Task: estimate the HSE06 result for rock-salt NpP.
Answer: average volume per atom 22.6 A^3/atom

Q: What does HSE06+D3 give for C18H4F4N4S4 (P-1) (P = 2 GPa)?
A: The average volume per atom is 11.2 A^3/atom.
Experimentally, C18H4F4N4S4 (P-1) at ambient pressure has a volume of 12.15 Å³/atom (93 K, diffraction).

Task: estimate the r2SCAN result for Hg2 S2 Se3 Zn3 (Imm2).
Answer: average volume per atom 23.9 A^3/atom

Q: What does r2SCAN give for δ-TaN?
A: The average volume per atom is 10.6 A^3/atom.
As measured, TaN (P6/mmm) has a volume of 11.28 Å³/atom (diffraction).